Formula & Space group & Case & Theory & Remark & Volume [Å3/atom] & lab value \\
\hline
VCdI4 & C2/m & - & optB88-vdW & - & 34.5 & - \\
BaZrSe2 & P63/mmc & - & DFT-r2SCAN & - & 26.3 & - \\
TiPt2S2Se4 & P3m1 & - & HSE06+D3(BJ) & - & 19.4 & - \\
Y2ZnIn & Amm2 & - & DFT-HSE06 & - & 25.9 & - \\
ordered Mg0.25Hg0.5Zn0.25Se & P-42m & - & DFT-PBEsol & - & 26.4 & - \\
beta-PbO & Pbcm & - & optB86b-vdW & - & 19.4 & volume 19.30 Å³/atom (diffraction) \\
SrZnO2 & R-3m & - & rigid-ion Morse (force field) & doubtful: it relaxed to a cell whose proportions differ from the given one's by over 8% & 19.7 & SrZnO2 (Pnma): volume 13.90 Å³/atom (diffraction) \\
bcc molybdenum & - & -0.8% (110) biaxial strain & r2SCAN+D3(BJ) & - & 15.3 & unstrained Mo (Im-3m): volume 15.57 Å³/atom (diffraction) \\
FrTl2NbS4 & I-42m & +1.6% strain applied along the [110] axis & DFT-r2SCAN & - & 32.6 & - \\
Al4AsO3 & I4/mmm & - & HISS & - & 13.4 & - \\
indium monosulfide (InS) & R3m & - & HSE06+D3(BJ) & - & 25.2 & InS (Pnnm): volume 23.29 Å³/atom (diffraction) \\
Sr3CoO6 & C2/m & - & DFT-HSE06 & - & 13.9 & - \\
PtCd3 & C2/m & - & DFT-PBEsol & - & 18.2 & - \\
Al3BP4 & Pmm2 & - & DFT (LDA) & - & 17.6 & - \\
ZrPdNiSi2 & I-4m2 & - & DFT-r2SCAN & - & 14.7 & - \\
Nb2IrPt5 & I4/mmm & -2% strain applied along the [100] axis & DFT-r2SCAN & - & 15.4 & - \\
In2AlPSb2 & Cm & external pressure of 2 GPa & DFT-HSE06 & - & 28.7 & - \\
ordered Ba0.5Ca0.5Mg & P4/mmm & - & DFT-HSE06 & - & 36.5 & - \\
Nb2CdCl6 & C2/m & - & HSE06+D3(BJ) & - & 20.7 & - \\
TiNbMoAl & P4mm & - & r2SCAN+SOC & - & 16.4 & - \\
ordered Ti0.5Zr0.5WN2 & Amm2 & - & DFT-r2SCAN & - & 10.5 & - \\
TaV3Pd4 & I4mm & - & PET-OMat-S (machine-learned potential) & - & 15.0 & - \\
MgCu2In & Fm-3m & - & DFT-r2SCAN & - & 15.6 & - \\
Cd3HgZn2Te6 & P3m1 & external pressure of 1 GPa & HISS+SOC & - & 31.9 & - \\
VWP2 & Imm2 & - & optB88-vdW & - & 14.1 & - \\
LiCdBi & F-43m & - & PET-OMAD-S (machine-learned potential) & - & 26.1 & - \\
CaYTiPt2 & I-4m2 & - & PET-OMAD-S (machine-learned potential) & - & 22.4 & - \\
ordered AgGa1.5Al1.5 & R32 & - & DFT-r2SCAN & - & 17.0 & - \\
ThGeSe & I4/mmm & - & DFT-PBEsol & - & 23.3 & - \\
aluminum nitride (AlN) & Fm-3m & -2.4% (001) biaxial strain & PET-OMat-S (machine-learned potential) & - & 8.2 & unstrained AlN (P63mc): volume 10.43 Å³/atom (diffraction) \\
TaNi2Al & Fm-3m & - & DFT-HSE06 & - & 13.1 & - \\
ordered AgAlTe0.5Se1.5 & Pm & - & PET-MAD-S 1.6 (machine-learned potential) & - & 26.5 & - \\